DFT results

compound	symmetry	system	experiment	functional	remark	result
orthorhombic In₂AlBAs₄	Amm2	-	-	DFT-LDA	-	heat of formation -0.04 eV atom⁻¹
rhombohedral Cs₃Rb₂CuSb₂	R3̄m	strained +3% in shear between [0001] and [112̄0]	-	PET-OMAD-S (machine-learned potential)	-	total energy per atom referenced to zero strain 0.790 meV per atom; τ 0.216 GPa
rhombohedral Sr₃VPO₈	R3m	-	-	TM	-	heat of formation -2.98 eV atom⁻¹
tetragonal ordered Cd₀.₅Hg₀.₅S	I4̄2d	-	-	HSE06 hybrid DFT	-	theoretical minimum direct band gap 1.237 eV
rhombohedral Ti₃Mo₂Si₂C₇	R3m	(0001) in-plane biaxial strain of -1.5%	-	SevenNet-0 (machine-learned potential)	-	frequency of the lowest Γ-point optical mode (negative values denote imaginary frequencies) 18.64 cm^-1
trigonal ordered Si₀.₅Ge₀.₅	P3m1	ε_biax = +4.5% in the (0001) plane, all other strains zero	-	r2SCAN meta-GGA	-	total energy per atom referenced to zero strain 53.21 meV per atom; average in-plane normal stress (+ tensile, − compressive) 7.999 GPa
monoclinic BaCdSn₂Se₄	C2/m	keeping the PbCdSn₂Se₄ lattice	-	r2SCAN meta-GGA	-	frequency of the lowest Γ-point optical mode (negative values denote imaginary frequencies) 56.85 cm^-1
3R-AgInO₂	-	ε = +2.4% along [11̄00], all other strain components zero	unstrained AgInO2 (3-layer polytype, R-3m): highest zone-centre phonon 614 cm⁻¹ (powder, Raman)	DFT (PBEsol)	without LO-TO splitting	ω_max(Γ) 584 cm^-1
rhombohedral ordered Mg₀.₇₅Zn₀.₂₅Ge₂	R3̄m	-	-	MACE-MPA-0 (machine-learned potential)	-	heat of formation 0.01 eV atom⁻¹
rhombohedral Pd₅Sn	R32	-	-	r2SCAN+SOC	-	average volume per atom 15.6 Å3/atom
tetragonal RhPt₂Zn	P4/mmm	-	-	HSE12s	without LO-TO splitting	ω_max(Γ) 224 cm^-1
trigonal Ca₂RuZn₆	P3̄m1	-	-	HSE06 hybrid DFT	-	heat of formation -0.19 eV atom⁻¹
rhombohedral RbIrSe₂	R3̄m	-	-	HLE17	-	electron effective mass m* 0.42 m_0
Cs2SrCdCl6	Fm-3m	-0.8% biaxial strain in the (110) plane	-	r2SCAN meta-GGA	-	density 3.501 g/cc; mean distance to the closest neighbouring atom 2.875 angstrom; shortest bond length from Cs to its first coordination sphere 3.828 angstrom; largest Cs–ligand distance in the first coordination shell 3.888 angstrom; out-of-plane strain normal to (110) 0.746 %
rhombohedral Hg₂Zn₃SSe₄	R3m	-	-	r2SCAN meta-GGA	-	average volume per atom 24.6 Å3/atom
monoclinic TaGaSCl₄	C2	-	-	rVV10	doubtful	electron effective mass m* 1.85 m_0